First-principles data

- zinc-blende BP (space group F-43m): GW (G0W0 from PBE) calculated band-gap energy 1.8 eV [experiment: band gap 2.0 eV (298 K)]
- ordered In₀.₅Al₀.₅N (space group P6̄m2): LDA (remark: without LO-TO splitting) ω_max(Γ) 687 cm-1
- Nb₂RuCu (space group P4/mmm): PET-OMat-S (machine-learned potential) atomic volume 16 Å^3/atom
- AlN: rev-vdW-DF2 atomic volume 11 Å^3/atom [experiment: volume 10.43 Å³/atom (diffraction)]